Calculated properties

* AgCuAl2 in P2/m, No. 10, biaxially strained by -2.4% in the (001) plane: DFT (r2SCAN) calculated VBM–CBM gap 0.00 eV
* GeBi4Te7 in P-3m1, No. 164: HSE06@PBE calculated VBM–CBM gap 0.68 eV; vs experiment: band gap = 0.17 eV (layered, alternating Bi2Te3 quintuple and GeBi2Te4 septuple layers, PbBi4Te7 type, single crystal, 23 K, ARPES)